formula, symmetry, system, theory, remark, result, lab value
calcium zinc oxide CaZnO2, "P3m1, no. 156", -, GW (G₀W₀@PBEsol), -, calculated band gap 3.04 eV, -
barium monoferrite (BaFe2S4), -, (001)-plane biaxial strain: +2.4%, r²SCAN+rVV10, -, calculated smallest direct gap 1.549 eV, -
ordered NaIn0.5Al0.5, "F-43m, no. 216", lattice fixed to that of Na2InGa, SevenNet-l3i5 (machine-learned potential), -, longitudinal speed of sound in a polycrystal 3.418 km/s; transverse speed of sound in a polycrystal 1.563 km/s; elastic Debye temperature 182.5 K, -
beta-HgS, "F-43m, no. 216", -, LDA, -, longitudinal speed of sound in a polycrystal 3.349 km/s; transverse speed of sound in a polycrystal 1.411 km/s; elastic Debye temperature 163.1 K, "HgS (cinnabar, P3121): longitudinal speed of sound = 2.4 km/s, transverse speed of sound = 1.27 km/s; HgS (phase not stated): Debye temperature = 152 K (calorimetric, extrapolated to 0 K)"
RuO2, P42/mnm, "-3.6% biaxial strain in the (001) plane, other dimensions held", PET-OMAD-S (machine-learned potential), -, "energy relative to the unstrained cell 49.44 meV/atom; mean in-plane stress, positive in tension -23.38 GPa", -
Hf5C2N3, "R-3m, no. 166", -, r2SCAN, -, formation energy -1.73 eV per atom, -
ordered Si0.125Ge0.875, "P-43m, no. 215", (110)-plane biaxial strain: +1%, GFN1-xTB (tight binding), -, "energy relative to the unstrained cell 1.962 meV/atom; mean in-plane stress, positive in tension 1.285 GPa", -
In2CO, "P3m1, no. 156", -, r2SCAN, -, density 6.490 g/cm³; mean distance to the nearest neighbour 2.191 Å; lattice constant a 3.677 Å; lattice constant c 5.629 Å; mean distance from the In site to its 4 nearest neighbours 2.211 Å, -
C5Si7, "P3m1, no. 156", -, GFN1-xTB (tight binding), -, volume 12.9 Å³ per atom, -
vanadium silicide VSi2, "I4/mmm, no. 139", -, LDA, -, volume 12.3 Å³ per atom, VSi2 (P6422): volume = 12.82 Å³/atom (diffraction)
AlB5N6, P-62m, +3% uniaxial strain along [1-100], r²SCAN+D3(BJ), doubtful, mean electron effective mass 0.72 electron masses, -
InGaN2, P3m1, +1% biaxial strain in the (0001) plane, GW (G₀W₀@PBE), -, calculated band gap 0.50 eV, "In0.5Ga0.5N (alloy, wurtzite, P63mc): band gap = 1.75 eV (film, 295 K, optical absorption)"